intermetallic TaNbRu4Co2 (P4/mmm), neutral cobalt-on-ruthenium antisite, 32-atom supercell, elemental reference states / MACE-MPA-0 (machine-learned potential) / formation energy: -0.04 eV
cobalt rhenium oxide CoRe2O8 (P-3m1) / DFT-LDA / density of states within about 0.4 eV of the Fermi level: 0.321 states/eV per atom / spin polarisation near the Fermi level: -98.75 % / largest spin moment on one atom: 2.492 μB
Sc3C2Sb (P63/mmc), niobium replacing scandium (3-fold site), 1 in every 18 substituted / GGA-PBEsol (remark: doubtful: the cells may differ in a second way, such as a distortion that only some of them made, so their differences needn't come from the stated change) / substitution energy: -1.18 eV
Cu3PSe4 (Pmn21) / B3PW91 / theoretical widest gap near the Fermi level: 1.365 eV / theoretical gap between filled and empty levels: 1.365 eV; vs observed: band gap = 1.35 eV (optical band gap)